Calculated properties

GGA-PBEsol run on CuPtBiS3 in P212121 finished: average volume per atom = 20 A^3/atom; vs expt.: volume 20.32 Å³/atom (diffraction)
LDA (VWN) run on β-GaS, point defect Pb_Ga, 25% Pb finished: calculated occupied-unoccupied gap = 0.000 eV
HISS run on La3Ta2N6 in I4/mmm, (101) surface, 7.9 Å film finished: conduction band minimum below the vacuum level = 1.9 eV
HSE06 hybrid DFT run on ScTe in P63/mmc, Au substituting for Sc, 1 in 16 finished: density of states within about 0.4 eV of the Fermi energy = 0.459 states/eV per atom